r²SCAN run on Co2 N1 V4 (space group No. 227) finished: atomic volume = 11.2 Å3/atom
HSE06 run on ordered Hf0.25Ti0.75O2 (space group No. 13) finished: atomic volume = 10.7 Å3/atom
r²SCAN run on BaNdAl3O7 (space group Cmm2) finished: atomic volume = 14.0 Å3/atom
r²SCAN run on BaCuSi2O6 (space group I4/mmm) finished: atomic volume = 13.9 Å3/atom; vs lab value: BaCuSi2O6 (I41/acd): volume 14.07 Å³/atom (293 K, diffraction)
r²SCAN+U run on Ba1 Ni1 O6 Sr1 W1 (space group No. 216) finished: atomic volume = 12.8 Å3/atom
r²SCAN run on Cu1 Mn1 O3 S1 Sr2 (space group No. 129) finished: atomic volume = 14.7 Å3/atom; vs lab value: volume 14.63 Å³/atom (diffraction)
HSE06 run on O9 V3 Y1 (space group No. 11) finished: atomic volume = 12.6 Å3/atom
HSE06+D3 run on Ag2 Cd1 Si1 Te4 (space group No. 121) finished: atomic volume = 29.9 Å3/atom
r²SCAN+rVV10 run on Bi1 F1 Se2 Sr1 (space group No. 31) finished: atomic volume = 25.0 Å3/atom
r²SCAN run on V6AuGa (space group Pm-3) finished: atomic volume = 14.2 Å3/atom
r²SCAN+rVV10 run on Al1 Ga3 La3 (space group No. 44) finished: atomic volume = 26.3 Å3/atom
r²SCAN run on AgSc5S8 (space group F-43m) finished: atomic volume = 22.1 Å3/atom
r²SCAN run on Ga2 Mn1 Ti1 (space group No. 123) finished: atomic volume = 14.8 Å3/atom
r²SCAN run on Mg2ZrCu (space group I4/mmm) finished: atomic volume = 19.1 Å3/atom
r²SCAN run on B1 Ni1 Rh1 (space group No. 62) finished: atomic volume = 9.8 Å3/atom
r²SCAN+rVV10 run on ordered Cd0.25Zn0.75Se (space group No. 215) finished: atomic volume = 23.8 Å3/atom
r²SCAN run on Ta2Au (space group P42/mnm) finished: atomic volume = 17.5 Å3/atom
r²SCAN+rVV10 run on Pb(SeO3)2 (space group P21/c) finished: atomic volume = 15.6 Å3/atom
r²SCAN run on Mg2GeSiP4 (space group I-4) finished: atomic volume = 21.4 Å3/atom
r²SCAN+rVV10 run on As1 In1 Se1 (space group No. 12) finished: atomic volume = 26.7 Å3/atom
r²SCAN run on K2 Na1 O3 Tl1 (space group No. 14) finished: atomic volume = 18.7 Å3/atom
r²SCAN run on Cu4 Si4 Zr3 (space group No. 71) finished: atomic volume = 14.8 Å3/atom
r²SCAN+rVV10 run on O4 Pb1 Zr1 (space group No. 88) finished: atomic volume = 12.1 Å3/atom
r²SCAN+rVV10 run on LaRhSn (space group P-62m) finished: atomic volume = 22.7 Å3/atom
r²SCAN run on Ag5 Au3 S4 (space group No. 1) finished: atomic volume = 22.6 Å3/atom
PBEsol run on In1 La2 (space group No. 194) finished: atomic volume = 30.9 Å3/atom
r²SCAN+rVV10 run on Rb5AsS4Br2 (space group Amm2) finished: atomic volume = 35.9 Å3/atom
PBE0 run on Al14 O33 Sr12 (space group No. 1) finished: atomic volume = 15.9 Å3/atom
r²SCAN run on Al1 Cd1 Sb1 Te1 (space group No. 31) finished: atomic volume = 32.0 Å3/atom
r²SCAN run on Al1 I3 O9 (space group No. 173) finished: atomic volume = 14.2 Å3/atom
r²SCAN run on Zn2AlO2N (space group Pca21) finished: atomic volume = 11.3 Å3/atom
r²SCAN run on B2CS (space group I-42d) finished: atomic volume = 8.8 Å3/atom